[DFT (PBEsol)] indium monophosphide, under 6 GPa pressure: unit cell dimension a = 5.735 Å, ρ = 5.134 g/cc, mean nearest-neighbour (NN) spacing = 2.483 Å, shortest P nearest-neighbour distance = 2.483 Å, maximum first-shell P–neighbour separation r_max = 2.483 Å, relative change in volume ΔV/V0 = -7.287 % [measured: InP (F-43m) at ambient pressure: a = 5.87 Å (300 K), density = 4.787 g/cm³ (300 K)]
[DFT (PBEsol)] cubic ReO3 (Pm-3m), -3% biaxial strain in the (111) plane: unit cell dimension a = 3.719 Å, ρ = 7.582 g/cc, mean nearest-neighbour (NN) spacing = 1.860 Å, shortest Re nearest-neighbour distance = 1.860 Å, maximum first-shell Re–neighbour separation r_max = 1.860 Å, perpendicular strain ε⊥ along the (111) normal = 3.641 % [measured: unstrained ReO3 (Pm-3m): density = 7.43 g/cm³; unstrained ReO3 (cubic DO9 perovskite-like, Pm-3m): a = 3.75 Å (12 K, neutron powder diffraction)]
[r2SCAN meta-GGA] trigonal CaZn2Sb2 (P-3m1, trigonal), -0.5% isotropic strain within the (0001) plane: unit cell dimension a = 4.419 Å, unit-cell parameter c = 7.486 Å, ρ = 5.436 g/cc, mean nearest-neighbour (NN) spacing = 2.785 Å, shortest Zn nearest-neighbour distance = 2.681 Å, maximum first-shell Zn–neighbour separation r_max = 2.786 Å [measured: unstrained CaZn2Sb2 (P-3m1): a = 4.441, c = 7.464 Å (diffraction)]
[DFT (PBEsol)] niobium indium carbide MAX phase: unit cell dimension a = 3.159 Å, unit-cell parameter c = 14.33 Å, ρ = 8.384 g/cc, mean nearest-neighbour (NN) spacing = 2.384 Å [measured: a = 3.17, c = 14.37 Å, density = 8.29 g/cm³ (X-ray diffraction)]
[DFT (PBEsol)] trigonal BaAlGeH (P3m1, trigonal): unit cell dimension a = 4.328 Å, unit-cell parameter c = 5.102 Å, ρ = 4.773 g/cc, mean nearest-neighbour (NN) spacing = 2.148 Å [measured: a = 4.345 Å (powder diffraction)]
[DFT (PBEsol)] tetragonal Sc2GaN3 (I4/mmm, tetragonal), uniaxial [001] strain of -4.5%: unit cell dimension a = 3.168 Å, unit-cell parameter c = 12.54 Å, ρ = 5.320 g/cc, mean nearest-neighbour (NN) spacing = 2.050 Å, shortest Sc nearest-neighbour distance = 2.055 Å, maximum first-shell Sc–neighbour separation r_max = 2.240 Å
[DFT (PBEsol)] Nowotny–Juza lithium zinc nitride: unit cell dimension a = 4.848 Å, ρ = 5.031 g/cc, mean nearest-neighbour (NN) spacing = 2.099 Å [measured: a = 4.877 Å (fluorite type), density = 4.61 g/cm³ (antifluorite type)]
[DFT (PBEsol)] gold: unit cell dimension a = 4.081 Å, ρ = 19.24 g/cc, mean nearest-neighbour (NN) spacing = 2.886 Å, mean separation ⟨d⟩ between gold and its 12 closest neighbors = 2.886 Å [measured: a = 4.079 Å (fcc, 298 K, X-ray diffraction), density = 19.3 g/cm³ (fc cubic, 293 K)]